At the HSE06 level, monoclinic As3Mg2PSn2 (#5) shows an atomic volume of 26.9 A^3/atom.
According to HSE06, BaHgO2 (R-3m) has an atomic volume of 23.9 A^3/atom. When BaHgO2 (P6322) is measured, the volume is 20.59 Å³/atom (diffraction).
At the r²SCAN level, orthorhombic MgSnSr (#62) shows an atomic volume of 29.6 A^3/atom. In the lab, it shows a volume of 29.35 Å³/atom (diffraction).
At the r²SCAN level, cubic Be13Sc (#226) shows an atomic volume of 9.0 A^3/atom.
At the r²SCAN level, monoclinic Fe6Ga (#12) shows an atomic volume of 11.9 A^3/atom.
At the r²SCAN level, tetragonal Nb3O10Sr4 (#139) shows an atomic volume of 13.8 A^3/atom.
According to r²SCAN, monoclinic O12P2SScTa (#9) has an atomic volume of 14.6 A^3/atom.
According to PBEsol, tetragonal Bi2GaIn (#122) has an atomic volume of 34.7 A^3/atom.
At the r²SCAN level, orthorhombic CoGdRu (#74) shows an atomic volume of 17.0 A^3/atom.
According to r²SCAN+rVV10, orthorhombic La2PbSi2 (#65) has an atomic volume of 25.9 A^3/atom.
At the r²SCAN level, cubic Nb3W (#225) shows an atomic volume of 17.4 A^3/atom.
According to r²SCAN, NaNdMo2O8 (I-4) has an atomic volume of 13.4 A^3/atom.
At the r²SCAN level, tetragonal CdO4Rb2Sn (#82) shows an atomic volume of 19.5 A^3/atom.
At the r²SCAN level, monoclinic Hg3InLi6 (#11) shows an atomic volume of 17.8 A^3/atom.
At the r²SCAN level, tetragonal CaGa2Te4 (#97) shows an atomic volume of 31.7 A^3/atom.
At the r²SCAN level, rock-salt LaS (Fm-3m) shows an atomic volume of 25.5 A^3/atom. As measured, LaS (Fm-3m) has a volume of 25.08 Å³/atom (diffraction).